First-principles data

vdW-DF2 gives CuPt-ordered GaP0.5As0.5 (remark: without LO-TO splitting) a highest phonon wavenumber at q = 0 (without LO–TO splitting) of 312 1/cm.

PET-MAD-S 1.6 (machine-learned potential) predicts that ordered Ga0.5Al0.5N (P3m1, no. 156) (remark: without LO-TO splitting) has a highest phonon wavenumber at q = 0 (without LO–TO splitting) of 778 1/cm.

DFT (LDA) predicts that a freestanding sheet of ordered Hf0.5Zr0.5Se2 (uniaxial ε = +3% along the shortest lattice translation) (remark: without LO-TO splitting) has a highest phonon wavenumber at q = 0 (without LO–TO splitting) of 240 1/cm.

DFT (PBEsol) gives cubic CsPbBr3 (Pm-3m) (remark: without LO-TO splitting) a highest phonon wavenumber at q = 0 (without LO–TO splitting) of 94 1/cm.

DFT (LDA) predicts that ordered Cd0.5Hg0.5Se (P-4m2, no. 115) (-4.5% equibiaxial strain in (001)) (remark: without LO-TO splitting) has a highest phonon wavenumber at q = 0 (without LO–TO splitting) of 194 1/cm.

PET-OMat-S (machine-learned potential) gives Ba3Fe2O6 (I4/mmm, no. 139) (remark: without LO-TO splitting) a highest phonon wavenumber at q = 0 (without LO–TO splitting) of 576 1/cm.

PET-OMat-S+D3(BJ) (machine-learned potential) predicts that delafossite copper indium oxide (-3% uniaxial deformation along [0001]) (remark: without LO-TO splitting) has a highest phonon wavenumber at q = 0 (without LO–TO splitting) of 681 1/cm. Experimentally, unstrained CuInO2 (3-layer polytype, R-3m) has a highest zone-centre phonon of 678 cm⁻¹ (powder, Raman).

DFT (PBEsol) predicts that hcp cadmium metal (-4.5% equibiaxial strain in (10-10)) (remark: without LO-TO splitting) has a highest phonon wavenumber at q = 0 (without LO–TO splitting) of 135 1/cm.

PET-OMat-S (machine-learned potential) gives PbCdSeTe (R3m, no. 160) (remark: without LO-TO splitting) a highest phonon wavenumber at q = 0 (without LO–TO splitting) of 125 1/cm.

GFN1-xTB (tight binding) predicts that ordered TiS1.25Se0.75 (P3m1, no. 156) (remark: doubtful: it relaxed to a cell whose proportions differ from the given one's by over 8%; without LO-TO splitting) has a highest phonon wavenumber at q = 0 (without LO–TO splitting) of 344 1/cm.

PET-MAD-S 1.6+D3(BJ) (machine-learned potential) predicts that Ca2SnZrO6 (Fm-3m, no. 225) (at p = 20 GPa) (remark: without LO-TO splitting) has a highest phonon wavenumber at q = 0 (without LO–TO splitting) of 1030 1/cm.

PET-OMAD-S (machine-learned potential) gives LiTiAg2 (Fm-3m, no. 225) (remark: without LO-TO splitting) a highest phonon wavenumber at q = 0 (without LO–TO splitting) of 369 1/cm.

DFT (PBEsol) predicts that rutile titania (P42/mnm, no. 136) (+2% uniaxial deformation along [001]) (remark: without LO-TO splitting) has a highest phonon wavenumber at q = 0 (without LO–TO splitting) of 791 1/cm. In the lab, unstrained TiO2 (P42/mnm) shows a highest zone-centre phonon of 828 cm⁻¹ (300 K, polarised Raman).

MACE-MPA-0 (machine-learned potential) predicts that Co3PtNi8 (C2/m, no. 12) (remark: without LO-TO splitting) has a highest phonon wavenumber at q = 0 (without LO–TO splitting) of 276 1/cm.

PET-OMat-S (machine-learned potential) predicts that CaMnCo10 (P6/mmm, no. 191) (remark: without LO-TO splitting) has a highest phonon wavenumber at q = 0 (without LO–TO splitting) of 342 1/cm.

PET-OMAD-S (machine-learned potential) predicts that ordered Sn0.2Si0.8C (Imm2, no. 44) (remark: without LO-TO splitting) has a highest phonon wavenumber at q = 0 (without LO–TO splitting) of 845 1/cm.

DFT (LDA) gives Cs2SnBr6 (cesium tin(IV) bromide) (Fm-3m, no. 225) (remark: without LO-TO splitting) a highest phonon wavenumber at q = 0 (without LO–TO splitting) of 216 1/cm. Measurements on it find a highest zone-centre phonon of 222 cm⁻¹ (298 K, nu3 (t1u) mode).

DFT (PBE) gives hexagonal yttrium oxysulphide (P-3m1, no. 164) (remark: without LO-TO splitting) a highest phonon wavenumber at q = 0 (without LO–TO splitting) of 451 1/cm.

PET-OMAD-S (machine-learned potential) predicts that GeSi2 (P3m1, no. 156) (remark: without LO-TO splitting) has a highest phonon wavenumber at q = 0 (without LO–TO splitting) of 480 1/cm.

GFN1-xTB (tight binding) predicts that zinc-blende indium(III) phosphide (remark: without LO-TO splitting) has a highest phonon wavenumber at q = 0 (without LO–TO splitting) of 332 1/cm. Measurements on it find a highest zone-centre phonon of 306.9 cm⁻¹ (zinc blende (B3), confocal micro-Raman).

DFT (PBEsol) predicts that ThB12 (thorium dodecaboride) (Fm-3m, no. 225) (remark: without LO-TO splitting) has a highest phonon wavenumber at q = 0 (without LO–TO splitting) of 970 1/cm.

DFT (PBEsol) gives half-Heusler TaFeSb (F-43m, no. 216) (remark: without LO-TO splitting) a highest phonon wavenumber at q = 0 (without LO–TO splitting) of 281 1/cm.

DFT (PBEsol) predicts that wurtzite Si0.5Ge0.5 (+1.2% equibiaxial strain in (0001)) (remark: without LO-TO splitting) has a highest phonon wavenumber at q = 0 (without LO–TO splitting) of 402 1/cm. Experimentally, Si0.5Ge0.5 (diamond-type random alloy, Fd-3m) has a highest zone-centre phonon of 490 cm⁻¹ (film, 300 K, Raman scattering).

MACE-MPA-0 (machine-learned potential) predicts that RbK2Mn2F7 (I4/mmm, no. 139) (+1.5% equibiaxial strain in (001)) (remark: not the ground state; without LO-TO splitting) has a highest phonon wavenumber at q = 0 (without LO–TO splitting) of 374 1/cm.